First-principles data

| compound | space group | case | theory | V/N [Å^3/atom] | experiment |
|---|---|---|---|---|---|
| stishovite (SiO2) | P42/mnm | - | PBEsol | 8.0 | volume 7.77 Å³/atom (diffraction) |
| Mg2CdZnO4 | P3m1 | +2.4% biaxial strain in the (0001) plane | PET-MAD-S 1.6 (machine-learned potential) | 13.1 | - |